Simulation summary

r2SCAN gives β-Ti (pressurized to 10 GPa) an average DOS within approximately ±0.2 eV of the Fermi level of 1.962 states/eV per atom and a Fermi-surface average of v_F of 3.329 10⁵ m/s.
GW (G0W0@PBEsol) gives InGa3TeSe3 [P3m1] a theoretical minimum direct band gap of 0.765 eV.
PET-OMat-S (machine-learned potential) gives Ga2O3 [P-4m2] a mean atomic volume of 11.8 A^3/atom. Measurements on Ga2O3 (C2/m) find a volume of 10.44 Å³/atom (273 K, diffraction).
PET-OMAD-S (machine-learned potential) predicts that a sheet of W2Se3O (remark: without LO-TO splitting) has an ω_max(Γ) of 539 1/cm.
SevenNet-l3i5+D3(BJ) (machine-learned potential) gives NaLiTaNbO6 [R3] a mean atomic volume of 12.0 A^3/atom.
PBE+D3(BJ) gives Ca3BiTaO7 [I4mm] (pressurized to 0.5 GPa) a mean atomic volume of 16.0 A^3/atom.
AM05 predicts that m-ZrO2 (remark: doubtful) has a directional harmonic mean hole mass ⟨1/m_h*⟩⁻¹ of 2.551 mₑ.
PBEsol gives TaNbO5 [P2/m] a mean atomic volume of 12.2 A^3/atom.
r2SCAN gives MoVP2I2 [P-6m2] (pressurized to 1.5 GPa) an average DOS within approximately ±0.2 eV of the Fermi level of 0.451 states/eV per atom, a degree of spin polarisation around E_F of 95.63 % and a largest atomic spin magnetic moment of 1.662 μ_B.
PBE predicts that TiZrO4 [R-3m] (at 3 GPa) has a theoretical minimum direct band gap of 1.837 eV. Experiment gives TiZrO4 (alloy, Pbcn) at ambient pressure a band gap of 3.65 eV (diffuse reflectance at room temperature).
SevenNet-0 (machine-learned potential) gives Nd2MnO4 [I4/mmm] (remark: doubtful: it relaxed to a cell whose proportions differ from the given one's by over 8%) a softest optical mode frequency at q = 0 (negative if unstable) of 90.63 1/cm.
PBE gives Cd3S2Te [I4/mmm] an average DOS within approximately ±0.2 eV of the Fermi level of 0.150 states/eV per atom.
GW (G0W0@PBEsol) gives hexagonal La2O3 [P-3m1] a theoretical minimum direct band gap of 5.515 eV. Experimentally, La2O3 (C-form, Ia-3) has an optical gap of 5.6 eV (film, onset of strong absorption, UV absorption edge).
r2SCAN predicts that YPt2SnP [P4/nmm] has an average DOS within approximately ±0.2 eV of the Fermi level of 0.387 states/eV per atom.
PBE gives Ta3AlC2 MAX phase an average DOS within approximately ±0.4 eV of the Fermi level of 0.205 states/eV per atom.
rigid-ion Morse (force field) predicts that Ca2ZnO3 [Immm] has a B_0 of 128 GPa.
revPBE+D3(BJ) predicts that wurtzite InSb [P63mc] (+1% biaxial strain in the (11-20) plane) has a softest optical mode frequency at q = 0 (negative if unstable) of 23.03 1/cm.
PBEsol gives Cd2SeTe [R-3m] an average DOS within approximately ±0.2 eV of the Fermi level of 0.329 states/eV per atom and a Fermi-surface average of v_F of 4.579 10⁵ m/s.
GFN1-xTB (tight binding) gives NbWS4 [P-6m2] a mean atomic volume of 16.8 A^3/atom.
PBE+D3(BJ) predicts that W2MoReSe8 [P3m1] ([1-100] axis strained uniaxially by -2%) has a net spin moment of 0.00 μB/atom.
MACE-MPA-0 (machine-learned potential) predicts that BaSrTi2O6 [Fm-3m] (biaxially strained by -1.5% in the (111) plane) has a mean atomic volume of 12.4 A^3/atom.
PBE gives InAlPSb [R3m] (biaxially strained by +1.5% in the (0001) plane) a mean atomic volume of 28.5 A^3/atom.
PBE predicts that Sb3As [R-3m] has a softest optical mode frequency at q = 0 (negative if unstable) of 44.84 1/cm.
PBEsol predicts that LaBiAl2O6 [I-42m] has a mean atomic volume of 10.7 A^3/atom.
GFN1-xTB (tight binding) predicts that a 2D sheet of GaN has an average in-plane Young's modulus of the sheet of 59.54 N/m.
LDA predicts that Ga4Al3As7 [Cm] (+2.4% biaxial strain in the (100) plane, other dimensions held) has a m_e* of 0.05 mₑ.
GFN1-xTB (tight binding) predicts that WMoS3Se [P3m1] (-1.6% biaxial strain in the (0001) plane) (remark: doubtful: it relaxed to a cell whose proportions differ from the given one's by over 8%) has an energy difference ΔE with respect to the unstrained lattice of 5.949 meV per atom and an average of the two in-plane principal stresses (tension taken as positive) of -3.456 GPa.
PBE gives HfZrC2 [P4/mmm] an a-axis length of 3.310 angstrom, a cell parameter along the c axis of 4.680 angstrom, a volumetric mass density of 9.513 g cm⁻³, a mean nearest-neighbour (NN) spacing of 2.340 angstrom, a minimum distance from Hf to its nearest neighbors of 2.340 angstrom and a maximum distance from Hf to its first-shell neighbors of 2.341 angstrom.
r2SCAN gives Nb [Im-3m] a mean atomic volume of 18.0 A^3/atom. In experiments on Nb (Im-3m), the volume is 18.07 Å³/atom (diffraction).
PW91 predicts that ZnSnO3 [C2/m] has a mean atomic volume of 12.8 A^3/atom.
PBEsol gives beta-tridymite SiO2 [P63/mmc] (+3% shear strain between [1-100] and [11-20]) a m_e* of 0.59 mₑ. As measured, SiO2 (amorphous) has an electron mass of 0.5 m_e (film, tunnelling effective mass, thermally grown thin oxide, Fowler-Nordheim tunnelling).
mBJ gives ScAlO3 [R32] (remark: doubtful) a directional harmonic mean hole mass ⟨1/m_h*⟩⁻¹ of 1.931 mₑ.